First-principles data

compound  space group  case  lab value  functional  formation energy [eV per atom]
Rb₂Sn₂O₃  R-3m  -  -  r2SCAN meta-GGA  -1.57
RbAc₂CuTeS₃  Cmcm  -  -  r2SCAN meta-GGA  -1.80
Cu₈P₄H  P4mm  spin polarization neglected  -  r2SCAN meta-GGA  -0.02
NaLiGa₂Te₄  I-4  -  -  r2SCAN+rVV10  -0.68
PbGe₄Se₅  R3m  -  -  r2SCAN+rVV10  -0.26
K₂In₂Al₃F₁₃  C2/m  -  -  r2SCAN+rVV10  -3.34
antimony selenoiodide  Pnma  -  formation enthalpy -22.3 kcal/mol (vapour pressure measurement)  PBE+D3  -0.33
Li₃TiS₃I  Pm  -  -  r2SCAN+rVV10  -1.44
Zn₃F₇  Cmmm  -  -  DFT (PBEsol)  -1.99
BaCrSe₂  Pmmn  -  -  r2SCAN meta-GGA  -1.52
LaAuSn  P-6m2  -  -  r2SCAN meta-GGA  -0.91
Ba₉V₂O₈(PO₄)₄  P-3m1  -  -  r2SCAN meta-GGA  -3.15
K₂C₂O₄·H₂O  C2/c  -  formation enthalpy -1646 kJ/mol for K2C2H2O5 (powder, 298.15 K, solution calorimetry)  r2SCAN+rVV10  -1.55
KP₂N₃F₂  P-6  -  -  r2SCAN meta-GGA  -1.40
Nb2W  I4/mmm  -  -  r2SCAN meta-GGA  -0.03
Rb₂CdCl₂F₂  I4/mmm  -  -  r2SCAN+rVV10  -2.42
AcBiO₂Se  Cm  spin polarization neglected  -  r2SCAN meta-GGA  -2.20
CsPbSb  Cmc2₁  -  -  r2SCAN+rVV10  -0.47
TlFeSe2  C2/m  -  -  r2SCAN meta-GGA  -0.49
Ba₃In₂O₆  I4/mmm  -  -  r2SCAN meta-GGA  -2.41
Ti₂O₃(OH)₂·2H₂O  C2/m  -  -  r2SCAN+rVV10  -1.95
AcSb  Fm-3m  -  -  r2SCAN+rVV10  -1.50
L12 YAl3  Pm-3m  -  YAl3 (P63/mmc): formation enthalpy -186 kJ/mol (give or take 0.019, at 298 K, by high-temperature Calvet calorimetry)  BEEF-vdW  -0.42
SbClF₂  P2₁/m  -  -  r2SCAN+D3  -1.99